- Ag3Au3In (space group Ama2), (0 1 0) facet: DFT (r2SCAN) surface energy 0.69 J/m2
- ErPt2 Laves phase: DFT (r2SCAN) bulk modulus B0 185 GPa
- cubic barium tin oxide: derived from HSE06 and from r2SCAN's bands fitted to HSE06's (with spin-orbit coupling) calculated band gap in the presence of spin-orbit coupling 2.60 eV [expt.: band gap 2.99 eV (cubic perovskite, single crystal, 300 K, optical absorption)]
- Pd2CuGa (space group I4/mmm): r2SCAN, harmonic min ω_opt(Γ) (r2SCAN, < 0 if imaginary) 114 1/cm, r2SCAN maximum zone-center phonon frequency without the nonanalytic correction 217 1/cm, ω_min at cell-doubling q-points (r2SCAN, negative if imaginary) -29 1/cm, r²SCAN minimum phonon frequency (negative if imaginary, otherwise set to 0) -29 1/cm, highest frequency in the r²SCAN phonon dispersion 237 1/cm
- calcium pyroniobate (space group Cc): r2SCANh calculated Eg^dir 2.91 eV, calculated density 4.44 g/cm3, E_hull (compound itself excluded from the hull) 38 meV atom⁻¹ [expt.: Ca2Nb2O7 (P21): density 4.39 g/cm³]
- Rb3ScTe3 (space group C2/m), temperature: 300: Boltzmann equation in PET-MAD, on a structure that the potential relaxed and DFT didn't mean LTC at 300 K (phonon Boltzmann equation, machine-learned force field) 0.32 W/m·K, κL along the highest-κL direction (BTE, MLIP, 300 K) 0.43 W/m·K, lattice contribution to the thermal conductivity at 300 K, minimized over direction (Boltzmann equation, ML interatomic potential) 0.23 W/m·K, ratio of largest to smallest principal lattice thermal conductivity at 300 K from the phonon Boltzmann equation with a machine-learnt potential 1.84, MLIP-BTE average κ_lat at 300 K with no isotope scattering 0.33 W/m·K, average phonon linewidth-to-frequency ratio at 300 K from the Boltzmann transport equation with a machine-learned interatomic potential 5.92 %
- Rb9In4As7 (space group Cmce): r2SCAN+rVV10 shear modulus G 10 GPa, modulus of elasticity in tension 25 GPa
- KBaBiHgO6 (space group I-4m2): DFT (r2SCAN) magnetic moment per atom 0.00 μ_B/atom
- Ga3AlP4 (space group I-42m): hybrid DFT (HSE06) HSE06 lattice thermal conductivity in the a direction at 300 K from the phonon BTE 57.99 W/m·K, b-axis lattice thermal conductivity at 300 K (HSE06, phonon BTE) 57.99 W/m·K, HSE06 κph(300 K) along the crystallographic c axis from the Peierls–Boltzmann equation 58.77 W/m·K, thermal-conductivity-weighted median phonon mean free path at 300 K from HSE06 BTE calculations 826.9 nm, average lattice thermal conductivity without isotope scattering at 300 K from the Boltzmann transport equation using HSE06 59.93 W/m·K, Γ_4ph/Γ_total of heat-carrying modes (300 K, BTE, HSE06) 7.5 %
- NaMgBrCl2 (space group Pnma): DFT (r2SCAN) calculated density 2.87 g/cm3, E_hull (compound itself excluded from the hull) 40 meV atom⁻¹, energy of cohesion 3.32 eV/atom
- Ru2BeSi (space group Fm-3m), spin-orbit: if heavy: r2SCAN with the coupling to phonons r2SCAN electronic specific heat coefficient γ, including any spin-orbit correction 8.59 mJ/(mol K²)
- GeSiB2As4O13 (space group P1): hybrid DFT (HSE06) calculated Eg^dir 5.77 eV, calculated band gap in the presence of spin-orbit coupling 5.77 eV, calculated density 2.69 g/cm3, E_hull (compound itself excluded from the hull) 36 meV atom⁻¹